## In3AlP2Sb2 (Amm2)
DFT (PBEsol) results
cell volume per atom: 28.3 Å^3/atom

## PtAg6 (I4/mmm)
PET-OMat-S (machine-learned potential) results
remark: without LO-TO splitting
maximum zone-center phonon frequency (no LO-TO splitting): 168 1/cm

## Ba2Pd2Ag (C2/c, #15)
r2SCAN meta-GGA results
E_form: -0.51 eV atom⁻¹

## Sc2Se3 (scandium(III) selenide) (R-3, #148)
GLLB-SC results
hole effective mass (harmonic mean over directions): 0.398 m₀

## Y2CoNi (P4/mmm, #123)
HSE06 hybrid DFT results
D(E) averaged from about 0.2 eV below to about 0.2 eV above EF: 0.462 states/eV per atom
spin polarization ratio near the Fermi energy: 25.62 %
polycrystalline shear modulus in the Voigt-Reuss-Hill approximation: 45.05 GPa
VRH Young's modulus: 109.9 GPa
C11: 127.5 GPa
C12: 47.49 GPa

## CaYPTe (R3m)
AM05+U results
cell volume per atom: 26.5 Å^3/atom

## Cd2SbCl (R3m, #160)
r2SCAN meta-GGA results
cell volume per atom: 33.3 Å^3/atom

## TiCoCu (I4mm, #107), +0.8% biaxial strain in the (001) plane
DFT (PBEsol) results
ε⊥ (normal to the (001) plane): -0.836 %

## BeCdHg4Zn2Te8 (Cm), at 4 GPa
rSCAN results
theoretical bandgap energy: 0.53 eV

## Co3Ni2 (P4/mmm, #123)
LDA (VWN) results
D(E) averaged from about 0.2 eV below to about 0.2 eV above EF: 1.180 states/eV per atom
spin polarization ratio near the Fermi energy: -73.00 %
maximum site-projected spin moment: 1.697 Bohr magnetons

## Cd4HgSeTe4 (I4mm)
r2SCAN meta-GGA results
E_form: -0.36 eV atom⁻¹

## KLiCrO4 (I-4, #82), +2% biaxial strain in the (001) plane
DFT (PBEsol) results
remark: doubtful
hole effective mass (harmonic mean over directions): 6.426 m₀

## BaSr2Bi2O6 (I4/mmm, #139)
DFT (PBEsol) results
theoretical bandgap energy: 0.43 eV

## PtAgSn6 (R-3, #148)
vdW-DF3-opt2 results
theoretical bandgap energy: 0.00 eV

## AuPd2Sn2 (Pmma)
DFT-LDA results
D(E) averaged from about 0.2 eV below to about 0.2 eV above EF: 0.380 states/eV per atom

## PbMnZnF6 (P312, #149)
mBEEF results
remark: doubtful: it includes the strain energy of another functional's geometry
E_form: -2.63 eV atom⁻¹

## Al3AuO6 (P-1)
r2SCAN meta-GGA results
cell volume per atom: 10.0 Å^3/atom

## UNiP2 (P4/nmm, #129), +1% biaxial strain in the (001) plane
PET-OMat-S (machine-learned potential) results
strain energy per atom: 2.157 meV/atom
half-trace of the in-plane stress tensor (compression negative): 2.087 GPa

## Ca2MoO4 (I4/mmm, #139), on the lattice of Sr2MoO4
r2SCAN meta-GGA results
mean nearest-neighbour (NN) spacing: 2.117 Å
mean distance between the calcium site and the 9 closest atoms: 2.725 Å

## Ti4CoNiAl5 (Pm, #6), -2% biaxial strain in the (010) plane
r2SCAN meta-GGA results
remark: doubtful
strain energy per atom: 9.946 meV/atom

## Ge5Si8C (R3m, #160), -1% biaxial strain in the (0001) plane
MACE-MPA-0 (machine-learned potential) results
cell volume per atom: 19.7 Å^3/atom

## CaSbSe3 (R-3, #148)
r2SCAN+D3(BJ) results
cell volume per atom: 29.8 Å^3/atom

## Zr2TaMn3 (P4/mmm, #123)
DFT (PBEsol) results
remark: doubtful
net magnetic moment μ: 0.00 μ_B/atom

## Cs2CaMn2Te4 (C2/m, #12)
HSE06 hybrid DFT results
remark: not the ground state
maximum site-projected spin moment: 4.488 Bohr magnetons

## YNiAl3 (Pnma, #62), -0.75% uniaxial strain along [010]
DFT (PBEsol) results
D(E) averaged from about 0.4 eV below to about 0.4 eV above EF: 0.452 states/eV per atom
strain energy per atom: 0.517 meV/atom
longitudinal stress in uniaxial tension (+) or compression (−): -1.230 GPa

## C28H24N2O4S4 (P-1), at 2 GPa
HSEsol results
theoretical smallest direct gap: 1.746 eV

## PtAuS2 (P2/m, #10)
MACE-MPA-0 (machine-learned potential) results
incompressibility: 77 GPa

## FeCo4Ni (P6/mmm)
HISS results
D(E) averaged from about 0.2 eV below to about 0.2 eV above EF: 0.325 states/eV per atom
spin polarization ratio near the Fermi energy: -44.76 %
maximum site-projected spin moment: 3.188 Bohr magnetons

## TiMo3Se2Te6 (P3m1)
vdW-DF2 results
D(E) averaged from about 0.4 eV below to about 0.4 eV above EF: 0.298 states/eV per atom

## akimotoite (magnesium metasilicate) (R-3, #148), -3% uniaxial strain along [1-100]
DFT (PBEsol) results
cell volume per atom: 8.7 Å^3/atom
experiment: unstrained MgSiO3 (R-3): volume 8.75 Å³/atom (diffraction)

## β′-TiNi2Al
r2SCAN+SOC results
D(E) averaged from about 0.2 eV below to about 0.2 eV above EF: 0.806 states/eV per atom

## Ge2SnTe4 (C2/m)
HSE06 hybrid DFT results
remark: doubtful: it includes the strain energy of another functional's geometry
E_form: -0.06 eV atom⁻¹